DFT results

DFT (PBEsol) run on Nb2V3Zn in Amm2, #38 finished: bulk modulus B0 = 173 GPa
mBEEF run on Au2In3Sb in R3m, #160 finished: DOS within ~0.2 eV of EF = 0.352 states/eV per atom
mBEEF run on Ru3Mo3Al2 in R32, #155 finished: DOS within ~0.2 eV of EF = 0.707 states/eV per atom
GFN1-xTB (tight binding) run on Si7C in P-4m2, #115, +0.5% biaxial strain in the (001) plane finished: volume = 18.9 Å³ per atom
SCAN+rVV10 run on HfNbVN3 in Cm, #8 finished: DOS within ~0.2 eV of EF = 0.555 states/eV per atom
r2SCAN meta-GGA run on Ga2InAsSb2 in Imm2, #44, +1.5% uniaxial strain along [001] finished: maximum first-shell In–neighbour separation r_max = 2.798 Å, mean transverse strain ε_trans = -0.463 %
r2SCAN meta-GGA run on Hg2AgInSe4 in I-42m, #121 finished: ΔEf = -0.39 eV atom⁻¹
r2SCAN meta-GGA run on Ga4Pb in I4/m, #87 finished: volume = 20.7 Å³ per atom
DFT-LDA run on HfIr3 in Pm-3m, #221, +0.75% shear strain between [001] and [110] finished: DOS within ~0.2 eV of EF = 0.716 states/eV per atom, average band velocity magnitude at EF = 4.967 10⁵ m/s
WC run on V4GaGe in P4/mmm, #123, -1% biaxial strain in the (001) plane finished: DOS within ~0.2 eV of EF = 0.764 states/eV per atom
DFT-LDA run on BaSi2 in P6/mmm, #191, -0.5% uniaxial strain along [11-20] (remark: without LO-TO splitting) finished: highest optical phonon frequency at Γ = 441 cm-1 [experiment: BaSi2 (orthorhombic, Pnma): highest zone-centre phonon 486 cm⁻¹ (film, Raman microscopy)]
MS1 run on TaV2MoO6 in R3, #146 (remark: doubtful) finished: net magnetization = 0.30 μB/atom
DFT (PBEsol) run on La2GaSn2Ge in P-6m2, #187 finished: bulk modulus B0 = 62 GPa
r2SCAN meta-GGA run on RbY2InS4 in P-6m2, +2% biaxial strain in the (11-20) plane finished: lowest optical phonon frequency at Γ (imaginary shown as negative) = 28.50 cm-1, average ε∞ = 5.568, mean long-wavelength refractive index = 2.360
HSE06 hybrid DFT run on HfPdCuIn in F-43m (remark: doubtful: it includes the strain energy of another functional's geometry) finished: ΔEf = -0.57 eV atom⁻¹
SevenNet-0 (machine-learned potential) run on NaAgPtH6 in P312, #149 finished: volume = 10.9 Å³ per atom